DFT-LDA predicts that the (11-20) face of AlIn2Sb3 (P3m1) (thickness t = 6.7 Å) has an E_vac − E_VBM of 4.90 eV.
DFT (PBE) gives the (11-20) face of CoPdO2 delafossite (thickness t = 5.7 Å) a WF of 4.83 eV. As measured, CoPdO2 (R-3m) has a work function of 7.8 eV (single crystal, (0001) face, scanning tunnelling microscopy).
DFT (PBEsol) predicts that the (100) face of NbVO4 (I-4m2) (thickness t = 7.7 Å) has a mean density of states in a window of roughly ±0.2 eV centred on E_F of 0.535 states/eV per atom, an electron spin polarization in an energy window around E_F of 86.38 % and a maximum atom-resolved spin moment of 1.340 μB.
r2SCAN meta-GGA gives Cu3TaSe2S2 (Cmm2) a mean atomic volume of 21.7 A^3/atom.
DFT (PBEsol) gives ZnCaF4 (Cmmm) a formation energy from the elements of -3.08 eV/atom.
DFT (PBEsol) predicts that the (001) face of BiGaRu2 (P21) (thickness t = 10.1 Å) has a surface energy of 1.01 J/m².
DFT (PBEsol) predicts that Ag6AsPS6 (R3) has a mean atomic volume of 20.3 A^3/atom.
WC gives SnBa (Cmcm) (remark: doubtful) an average Fermi velocity of 3.178 10⁵ m/s.
r2SCAN meta-GGA gives the (110) face of ZB gallium arsenide (thickness t = 16.0 Å) an EA of 3.95 eV. Experiment gives it an electron affinity of 4.07 eV (single crystal, (110) face, photoelectric threshold minus gap).
HSE06 hybrid DFT gives the (001) face of ordered Hf0.5Ti0.5O2 (P2/c) (thickness t = 5.1 Å) an E_vac − E_VBM of 7.13 eV.
PBE+D3(BJ) gives a sheet of NbSeTe (P-3m1) (2 layers) a cleaving energy of 0.61 J/m².
r²SCAN+D3(BJ)-ATM predicts that the (110) face of IrLaP (I41md) (thickness t = 5.8 Å) has a WF of 3.13 eV.
DFT (PBE) gives a (001) thin film of PdCo2 (thickness ≈ 12 Å, indexed as {110} in the underlying cubic cell, Ni substituted for the outermost Co) a mean density of states in a window of roughly ±0.2 eV centred on E_F of 1.383 states/eV per atom, an electron spin polarization in an energy window around E_F of -76.89 % and a maximum atom-resolved spin moment of 1.831 μB.
HSE06+D3(BJ) gives a 2D sheet of BiSbTe3 (R3m) (layer count 1) a theoretical electronic band gap of 1.22 eV.
DFT (PBEsol) predicts that a (110) film of WO2 (about 10 Å thick, with Se for the outermost O) has a theoretical electronic band gap of 0.00 eV.
DFT (PBE) predicts that Nb substituting for Zr in ZrCo2 (Fd-3m) (1 in 8) (remark: doubtful: it includes the strain energy of another functional's geometry) has a ΔE_sub of 0.60 eV.